HSE gives K$_3$MgP$_2$Rb (R3m) (on the lattice of K3RbCdP2) a calculated E$_{gap}$ of 1.17 eV.
GGA-PBEsol gives In$_3$Ni$_2$Ti$_3$ (P$\bar{6}$2m) (on the lattice of Ti3Rh2In3) a calculated E$_{gap}$ of 0.00 eV.
CAM-B3LYP gives SC16 GaAs (Pa-3) a calculated E$_{gap}$ of 2.06 eV. Measurements on GaAs (F-43m) find a band gap of 1.42 eV (300 K, bulk).
TPSS predicts that Mg$_2$Pb$_4$Se$_5$Te (P$\bar{3}$m1) has a calculated E$_{gap}$ of 0.43 eV.
GGA-PBEsol gives Ba$_3$Ge$_4$ (Immm) (at 3 GPa) a calculated E$_{gap}$ of 0.00 eV.
GGA-PBEsol predicts that Ba2RuNbO6 (I4/mmm) has a calculated E$_{gap}$ of 0.00 eV.
GGA-PBEsol predicts that RuY (R$\bar{3}$m) has a calculated E$_{gap}$ of 0.00 eV.
HSE gives MgO$_6$Sc$_2$Si (R$\bar{3}$) a calculated E$_{gap}$ of 6.44 eV.
HSE gives alpha-beryllium oxide (-3.6% uniaxial strain along [1-100], other dimensions held) a calculated E$_{gap}$ of 9.89 eV. As measured, unstrained BeO (wurtzite, P63mc) has a band gap of 10.6 eV.
MS2 predicts that Al$_6$SeTe$_7$ (Pm) (at 2 GPa) has a calculated E$_{gap}$ of 0.00 eV.
HSE gives U3O8 (Cmmm) (remark: doubtful) a calculated E$_{gap}$ of 2.60 eV. When U3O8 (Amm2) is measured, the band gap is 1.89 eV (film, UV-vis spectroscopy).
GGA-PBEsol gives Zr2PdNi3In2 (P-4m2) a calculated E$_{gap}$ of 0.00 eV.
PBEsol+DMFT gives N$_4$NbTiV$_2$ (P4/mmm) (-2% biaxial strain in the (110) plane) a calculated E$_{gap}$ of 0.00 eV.
r²SCAN gives As$_3$Ge$_2$Hg$_2$P (C2) a calculated E$_{gap}$ of 0.00 eV.
rVV10 gives AsGaPt$_5$ (P4/mmm) a calculated E$_{gap}$ of 0.00 eV.
MS-B86bl gives BaF$_2$Mg (R$\bar{3}$m) a calculated E$_{gap}$ of 0.00 eV.